First-principles data

Calculations on δ′-NbN (space group P63/mmc) with PBEsol yield a DOS near EF (about ±0.2 eV) of 0.208 states/eV per atom and an average Fermi velocity of 4.537 10⁵ m/s.

With PBEsol, we obtain for orthorhombic PtCuSn₂ (space group Pnnm, #58) a computed electronic band gap of 0.00 eV.

With r²SCAN, we obtain for orthorhombic CdSnAsP (space group I2₁2₁2₁, #24) a volumetric mass density of 5.202 g/cc, a mean NN distance of 2.568 angstrom, an a-axis lattice constant of 6.001 angstrom, a unit-cell parameter b of 6.063 angstrom, a c-axis lattice parameter of 11.83 angstrom and a mean interatomic distance between phosphorus and its 4 nearest neighbouring atoms of 2.562 angstrom.

With PBE, we obtain for As substituting for Ge in Ti2SiGe (space group P-6m2) (12.5% As) (remark: doubtful: the average over energy may be far from the value at the Fermi level itself, and can even change the other way) a DOS near EF (about ±0.4 eV) of 0.587 states/eV per atom.

With PBE, we obtain for a neutral Al-on-Ru antisite in RuAl2 (space group I4/mmm) (27-atom cell, Ru-rich) an energy of formation of 3.51 eV.

Calculations on SnPb3 (space group P3m1) with LAK yield a DOS near EF (about ±0.4 eV) of 0.311 states/eV per atom.

With PBEsol, we obtain for a substitutional bismuth impurity at the antimony site in pyrargyrite (Ag₃SbS₃) (on 1 of 4 sublattice sites) a substitutional energy of -0.07 eV.

With r²SCAN, we obtain for the (100) surface of NaFeAs (space group P4/nmm) (9.8 Å film) (remark: doubtful) a WF of 3.31 eV. Experiment gives NaFeAs (P4/nmm) a work function of 2.45 eV (on the (001) face, by laser photoemission, on a cleaved crystal).

Calculations on tetragonal Ge₂SiC (space group P-4m2, #115) with rev-vdW-DF2 yield a DOS near EF (about ±0.4 eV) of 0.083 states/eV per atom.

With PBEsol, we obtain for A15 V₃Ir (space group Pm-3n, #223) a DOS near EF (about ±0.4 eV) of 0.813 states/eV per atom.

Calculations on a (11-20)-oriented surface of rhombohedral Sn₂SeTe (space group R-3m, #166) (4.3 Å thick film) with PBE yield an electron affinity of 3.70 eV.

Calculations on a sheet of CuSnO2 (space group P4mm) (4 layers) with PBE yield a computed electronic band gap of 0.00 eV.

Calculations on SnSiO4 (space group I41md) with PBEsol yield a volumetric mass density of 5.823 g/cc, a mean NN distance of 1.810 angstrom, an a-axis lattice constant of 6.381 angstrom, a c-axis lattice parameter of 5.905 angstrom and a mean interatomic distance between tin and its 6 nearest neighbouring atoms of 2.033 angstrom.

With HSE06@PBE, we obtain for monoclinic SnGeSSe₃ (space group Cm, #8) a computed electronic band gap of 0.71 eV.

Calculations on a neutral nitrogen vacancy (next to 4 In and 2 Sc) in triclinic ScInN₂ (space group P-1, #2) (24-atom simulation cell) with r²SCAN yield an average outward relaxation of the first-neighbor shell around the defect of -0.003 angstrom and a maximum atomic displacement in the host lattice of 0.152 angstrom.

With PBEsol+D3, we obtain for the (11-20) surface of HgZnTe2 (space group R3m) (11.1 Å film) a VBM depth below vacuum of 5.07 eV.

With r²SCAN, we obtain for a (111) film of Ni3Fe (about 8 Å thick, with Pd for the outermost Ni) a magnetization M of 1.18 μB/atom.

With PET-OMAD-S (machine-learned potential), we obtain for PbSnS2 (space group R-3m) a volume per atom of 24.6 Å³ per atom.

Calculations on a (0001)-oriented surface of rhombohedral Bi (space group R-3m, #166) (15.5 Å thick film) with r2SCAN+rVV10 yield a DOS near EF (about ±0.2 eV) of 0.098 states/eV per atom.

With LDA, we obtain for a 2D form of HfZrTa₂Se₈ a WF of 5.14 eV.

With PBE, we obtain for a neutral vanadium vacancy in orthorhombic VNbO₄ (space group Pmma, #51) (24-atom simulation cell) a DOS near EF (about ±0.4 eV) of 0.181 states/eV per atom, a spin polarisation of the electronic states near the Fermi level of 18.72 %, a total magnetization of the cell of 2.009 Bohr magnetons and a highest spin magnetic moment among all atomic sites of 0.547 Bohr magnetons.

Calculations on a (0001)-oriented surface of hcp Sc (space group P6₃/mmc, #194) (20.6 Å thick film) with PBE yield a mean NN distance of 3.182 angstrom, a distance between the top and bottom atomic planes of the slab of 17.94 angstrom and a minimum atomic pair distance r_min of 3.151 angstrom.

Calculations on a substitutional iron impurity at the gallium site in rhombohedral GaAlPAs (space group R3m, #160) (on 1 of 7 sublattice sites) with PBEsol (remark: doubtful: the moment doesn't fit the electron count, so bands are partly filled on this k-mesh) yield a total magnetization of the cell of 4.559 Bohr magnetons and a highest spin magnetic moment among all atomic sites of 3.048 Bohr magnetons.

With PBE, we obtain for triclinic ScAlBr₄Cl₂ (space group P-1, #2) a mean interatomic distance between bromine and its 2 nearest neighbouring atoms of 2.600 angstrom.

With PBEsol, we obtain for a substitutional nitrogen impurity at the carbon site in trigonal In₂CS (space group P3m1, #156) (on 1 of 9 sublattice sites) an a-axis lattice constant of 3.783 angstrom, a c-axis lattice parameter of 6.633 angstrom, an average bond length at the dopant site (4 nearest neighbors) of 2.226 angstrom and a change in average atomic volume of 0.141 %.

With LDA, we obtain for a substitutional lead impurity at the antimony site (site 1 of 2) in trigonal GeSb₄Te₇ (on 1 of 16 sublattice sites) (remark: doubtful: it includes the strain energy of another functional's geometry) a substitutional energy of -0.39 eV.

Calculations on monoclinic Hg₄Zn₂Se₂STe₃ (space group Pm, #6) with PBEsol yield a mean interatomic distance between selenium and its 4 nearest neighbouring atoms of 2.624 angstrom and a mean interatomic distance between sulfur and its 4 nearest neighbouring atoms of 2.509 angstrom.

Calculations on the (100) surface of GaIn2NAs2 (space group I-4m2) (4.0 Å film) with PBE+D3(BJ) yield a VBM depth below vacuum of 4.54 eV.

With PBEsol, we obtain for O substituting for C in rock-salt ZrC (space group Fm-3m) (1 in 16) a substitutional energy of -4.65 eV.

With r²SCAN, we obtain for a (11-20)-oriented surface of hexagonal MgReN₂ (space group P6₃/mmc, #194) (5.8 Å thick film) a DOS near EF (about ±0.2 eV) of 0.501 states/eV per atom.

Calculations on a sheet of Mo3Te2Se4 with HSEsol yield an electron affinity of 3.60 eV.

Calculations on rhombohedral Co₄AgPd₃ (space group R-3m, #166) with MACE-MPA-0 (machine-learned potential) yield a volume per atom of 13.7 Å³ per atom.